Simulation summary

With AM05, we obtain for alpha-dibismuth trimolybdenum dodecaoxide an average volume per atom of 14.2 Å3/atom. Experiment gives Bi2Mo3O12 (P21/c) a volume of 13.99 Å³/atom (diffraction).
Calculations on rock-salt AgCl (space group Fm-3m) with RPBE yield an average volume per atom of 24.0 Å3/atom. Experiment gives AgCl (Fm-3m) a volume of 21.33 Å³/atom (diffraction).
Calculations on pyrochlore yttrium dititanate (space group Fd-3m, cubic) with revPBE yield an average volume per atom of 12.1 Å3/atom. As measured, Y2Ti2O7 (Fd-3m) has a volume of 11.70 Å³/atom (293 K, diffraction).
Calculations on AgInTe2 (space group I-42d) with BLYP yield an average volume per atom of 37.7 Å3/atom. Experiment gives AgInTe2 (I-42d) a volume of 33.02 Å³/atom (diffraction).